Simulation summary

r²SCAN run on InGa2AlAs4 (Pmm2), +1.6% biaxial strain in the (100) plane (remark: without LO-TO splitting) finished: highest-frequency Γ mode without LO–TO splitting = 365 cm-1
GGA-PBEsol run on fluorite-type LuH2 (Fm-3m), +1.5% shear strain between [001] and [110] (remark: without LO-TO splitting) finished: highest-frequency Γ mode without LO–TO splitting = 1205 cm-1; vs lab value: unstrained LuH2 (Fm-3m): highest zone-centre phonon = 1200 cm⁻¹ (powder, Raman spectroscopy)
HSE run on La3AlO (Pm-3m, no. 221), +2.25% shear, axes [110] and [001] (remark: without LO-TO splitting) finished: highest-frequency Γ mode without LO–TO splitting = 361 cm-1
PBEsol+D3(BJ) run on Ba2ZnH6 (P-3m1), +2.4% biaxial strain in the (0001) plane (remark: without LO-TO splitting) finished: highest-frequency Γ mode without LO–TO splitting = 1217 cm-1
GGA-PBEsol run on HfZrAg2Cu2Al2 (P-4m2, no. 115) (remark: without LO-TO splitting) finished: highest-frequency Γ mode without LO–TO splitting = 261 cm-1
GGA-PBEsol run on CaPdGa6 (P4/mmm, no. 123), cell parameters taken from CaPdAl6 (remark: without LO-TO splitting) finished: highest-frequency Γ mode without LO–TO splitting = 217 cm-1
GGA-PBEsol run on Al4P3As (P-4m2, no. 115), (001) plane strained biaxially by -1% (remark: without LO-TO splitting) finished: highest-frequency Γ mode without LO–TO splitting = 466 cm-1
GGA-PBEsol run on CuCdAlS3 (Cm, no. 8) (remark: without LO-TO splitting) finished: highest-frequency Γ mode without LO–TO splitting = 462 cm-1
GGA-PBEsol run on GaAl4P5 (I-4m2, no. 119) (remark: without LO-TO splitting) finished: highest-frequency Γ mode without LO–TO splitting = 474 cm-1
GGA-PBEsol run on MgCd2Hg2Te5 (I-4m2, no. 119) (remark: without LO-TO splitting) finished: highest-frequency Γ mode without LO–TO splitting = 262 cm-1
PET-OMat-S (machine-learned potential) run on Mg2BiN (R-3m, no. 166) (remark: without LO-TO splitting) finished: highest-frequency Γ mode without LO–TO splitting = 429 cm-1
HSE run on LaCu2Zn2 (I4/mmm, no. 139) (remark: without LO-TO splitting) finished: highest-frequency Γ mode without LO–TO splitting = 176 cm-1